DFT results

rhombohedral Sc₈ZrN₆ (R3̄); MACE-MPA-0 (machine-learned potential); volume: 14.3 Å³/atom
tetragonal Ag₂CuIn (P4/mmm); MACE-MPA-0 (machine-learned potential); volume: 17.5 Å³/atom
tetragonal WPdNi₂Ge₂ (P4mm); PET-OMat-S (machine-learned potential); volume: 13.9 Å³/atom
2H-silicon; LDA; volume: 19.6 Å³/atom [experiment: Si (Fd-3m): volume = 20.02 Å³/atom (diffraction)]
α-CF4 (C2/c), at 6 GPa; r2SCAN+D3(BJ); volume: 9.6 Å³/atom [experiment: CF4 (C2/c) at ambient pressure: volume = 13.28 Å³/atom (diffraction)]
trigonal Zn₃STe₂ (P3m1); SevenNet-0+D3(BJ) (machine-learned potential); volume: 25.2 Å³/atom
tetragonal NpRh₂Ge₂ (I4/mmm), +3% uniaxial strain parallel to [001]; PBEsol; volume: 17.3 Å³/atom
orthorhombic hafnium germanate (Cmmm); r²SCAN; volume: 10.9 Å³/atom [experiment: HfGeO4 (I41/a): volume = 10.34 Å³/atom (diffraction)]
beta-lithium phosphate; LDA; volume: 9.2 Å³/atom [experiment: volume = 9.72 Å³/atom (diffraction)]
trigonal Nb₂Ru₇Co (P3m1); HSE06 (remark: doubtful); volume: 14.1 Å³/atom
rhombohedral ordered Hg₀.₂Zn₀.₈S₀.₄Te₀.₆ (R3m); Stillinger-Weber (force field); volume: 25.7 Å³/atom
triclinic C₃S₈ (P1̄), at a pressure of 4.5 GPa; rVV10; volume: 17.4 Å³/atom [experiment: C3S8 (P-1) at ambient pressure: volume = 20.98 Å³/atom (diffraction)]